Computed values

Within PBE, Sn2SiGeO8 (space group P1, No. 1) is found to have a crystal density of 3.238 g/cc, an avg. NN distance rNN of 1.776 Å, a unit cell dimension a of 5.135 Å, a unit-cell parameter b of 7.129 Å, a lattice constant c of 7.459 Å and an average distance between Si and its 4 nearest neighbours of 1.638 Å.
A sheet of ordered Sb2Se1.5Te1.5 (space group Pm, No. 6) (thickness 1 layer) was studied in PBE+D3 (remark: doubtful: it includes the strain energy of another functional's geometry), where its formation enthalpy equals -0.12 eV per atom.
Ga2AlAs3 (space group P3m1, No. 156) was studied in PBE, where its atomic volume equals 23.8 Å3/atom.
A neutral tin vacancy (V(Sn)) in HfSnO4 (space group Cmmm, No. 65) (in-plane biaxial strain of +1.6%, (100)-oriented ({110} in the tetragonal setting), supercell size 24 atoms) was studied in PBE, where its average outward breathing displacement of the defect's nearest neighbours equals 0.238 Å and its max. displacement of host atoms equals 0.491 Å.
Within PBE, a neutral gallium antisite on the phosphorus site (Ga(P)) (site 2 of 2) in ordered GaP0.5As0.5 (space group R3m, No. 160) (supercell size: 32 atoms) (remark: doubtful) is found to have a total magnetization of the cell of 0.109 μB and a maximum spin magnetic moment on a single atom of 0.012 μB.
Within PBEsol, the (100) NbWMo surface (space group Fmm2, No. 42) (t_film = 6.3 Å) is found to have a vacuum work function of 4.01 eV.
Within PBEsol, ordered InP0.5Sb0.5 (space group R3m, No. 160) (remark: doubtful) is found to have a density of states within about 0.4 eV of the Fermi energy of 0.066 states/eV per atom.
Within LDA, the (001) surface of InSc2N3 (space group Immm) (9.6 Å film) is found to have a γ_surf of 2.95 J m⁻².
Within PBE+D3(BJ), ordered GaSe0.5S0.5 (space group P-3m1, No. 164) is found to have an atomic volume of 23.0 Å3/atom.
Sr2ScRuO6 (space group R-3) was studied in HSE03, where its maximum spin magnetic moment on a single atom equals 2.158 μB. Experiment gives Sr2ScRuO6 (P21/c) an ordered moment of 1.97 μB (for Ru, 3 K, neutron powder diffraction).
The (100) surface of BaBiO2Br (space group I4mm) (6.1 Å film) was studied in PBE, where its E_vac − E_CBM equals 3.09 eV.
Within r²SCAN+D3(BJ), a sheet of Sb2Se3 (space group Pnma, No. 62) (2 monolayers) is found to have an E_vac − E_VBM of 5.13 eV. Experiment gives Sb2Se3 (orthorhombic, Pbnm setting, Pnma) an ionisation energy of 5.13 eV ((100) face, XPS valence band edge and secondary electron cut-off).
Within PBE+D4, CaSO4 (space group F-43m, No. 216) is found to have a calculated smallest direct gap of 5.018 eV.
BiNbTe4 (space group Imma, No. 74) was studied in PBEsol, where its formation enthalpy equals -0.20 eV per atom.
A sulfur substitutional on iodine (S(I)) in LuOI (space group P4/nmm, No. 129) (site fraction 1/8) was studied in PBE+D3(BJ) (remark: doubtful), where its total magnetization of the cell equals 0.966 μB and its maximum spin magnetic moment on a single atom equals 0.402 μB.
A lead substitutional on bismuth (Pb(Bi)) in LaBiO3 (space group R3c, No. 161) (site fraction 1/6) was studied in HSE06@PBE, where its calculated largest eigenvalue gap in the neighborhood of the Fermi level equals 2.916 eV, its calculated occupied-unoccupied gap equals 0.839 eV, its total magnetization of the cell equals 0.997 μB and its maximum spin magnetic moment on a single atom equals 0.184 μB.